compound & symmetry & experiment & theory & bulk modulus [GPa] \\
\hline
Po$_3$Se$_4$ & C2/c, No. 15 & - & r2SCAN+rVV10 & 33 \\
NbTlSe$_3$ & P2$_1$2$_1$2$_1$, No. 19 & - & r2SCAN+rVV10 & 35 \\
Sc$_3$Ag$_3$YNaSe$_8$ & R-3m, No. 166 & - & r²SCAN & 62 \\
Pt$_2$SrSi & R-3m, No. 166 & - & r²SCAN & 93 \\
CoErGe & P-62m, No. 189 & - & r²SCAN & 103 \\
Rh$_3$LaSiB & P-6m2, No. 187 & - & LDA & 210 \\
Ni$_{15}$O$_{16}$ & P-1, No. 2 & - & r²SCAN & 204 \\
Pd$_6$PbNaO$_8$ & Pm-3, No. 200 & - & r²SCAN & 168 \\
ScY$_2$K$_3$S$_6$ & C2/m, No. 12 & - & r²SCAN & 49 \\
W$_3$V & Fm-3m, No. 225 & - & r²SCAN & 292 \\
CdAg$_2$SiTe$_2$Se$_2$ & C2, No. 5 & - & r2SCAN+rVV10 & 45 \\
AlCsTe$_2$ & C2/c, No. 15 & - & r2SCAN+rVV10 & 22 \\
Te4S & C2 & - & r2SCAN+rVV10 & 23 \\
WCu$_2$Te$_4$ & I-42m, No. 121 & - & r²SCAN & 19 \\
Ti3SiC2 & P63/mmc & bulk modulus 185.6 GPa (polycrystal, 298 K, resonant ultrasound spectroscopy) & r²SCAN & 193 \\
AlB2-type magnesium diboride & - & bulk modulus 151 GPa (X-ray powder diffraction in diamond anvil cell) & r²SCAN & 153 \\
SnAl$_4$Sb$_2$Se & I-42m, No. 121 & - & r²SCAN & 54 \\
ordered Hf$_{0.25}$Zr$_{1.75}$O$_3$S & P222$_1$, No. 17 & - & r²SCAN & 185 \\
scheelite-type RbTcO4 & I41/a & - & r²SCAN & 22 \\
Hf2ZrN4 & Fd-3m & - & r²SCAN & 225 \\
ordered In$_{0.75}$Al$_{0.25}$N & Cm, No. 8 & - & r2SCAN+rVV10 & 157 \\
CdPd & P6$_3$/mmc, No. 194 & - & r²SCAN & 112 \\
Ga3AlO6 & Cm & - & r²SCAN & 188 \\
Al$_6$TeO$_{12}$ & R-3, No. 148 & - & r²SCAN & 248 \\